DFT results

Formula, Space group, Case, experiment, Functional, Remark, Valence band maximum below the vacuum level [eV]
AlAs2Ga2Sb, Imm2, "(010) surface plane, 10.3 Å film", -, HSEsol, -, 5.22
S2Sn, Fd-3m, "(001) surface plane, 7.8 Å film", "S2Sn (2H polytype, hexagonal layered, P-3m1): ionisation energy = 6.44 eV (single crystal, (001) face, 300 K, XPS valence band and secondary electron cut-off)", HSE06@PBE, -, 6.60
ordered Cd0.5Zn0.5Te, R3m, "(11-20) surface plane, 6.6 Å film", -, PBE0@PBE, -, 6.07
2H β-GaSe, -, "2D slab, 1 layer", GaSe (phase not stated): ionisation energy = 5.4 eV, PBE+D3(BJ), -, 5.83
w-BN, P63mc, "(11-20) surface, 6.4 Å film", -, HSE06@PBE, -, 7.35
ordered Cd0.5Zn0.5O, Pmn2_1, "(100) surface plane, 5.1 Å film", -, HSE06@PBE, -, 7.12
brookite (O2Ti), -, "(010) surface plane, 4.6 Å film", O2Ti (phase not stated): ionisation energy = 7.3 eV, DFT-PBE, -, 8.08
columbite-type O2Sn, -, "(100) surface plane, 9.6 Å film", O2Sn (P42/mnm): ionisation energy = 7.9 eV (valence band maximum relative to vacuum), PBEsol+D3(BJ), -, 7.96
hexagonal-diamond Ge, -, "(11-20) surface plane, 8.0 Å film, hydrogen-capped", -, DFT-PBEsol, -, 4.64
Ba2SnPbO6, -, "(100) film, about 9 Å thick, with Se for the outermost O", -, HSEsol, -, 6.89
HfSi2C3, Cmc21, "(110) surface, 14.9 Å film", -, DFT-PBEsol, -, 3.68
rock-salt PbSe, Fm-3m, "(001) surface, 18.5 Å film", -, WC, -, 4.51
corundum (Al2O3), -, "(0001) surface plane, 4.3 Å film", -, r²SCAN+D4, -, 5.83
GaIn2P3, Imm2, "(010) surface plane, 18.2 Å film", -, HSE06@PBE, -, 5.48
S3Sb2, C2/m, "2D slab, 3 layers", -, PBEsol+D3(BJ), doubtful, 5.64
alpha-quartz GeO2, P3_221, "(0001) surface plane, 5.7 Å film", -, DFT (LDA), -, 8.44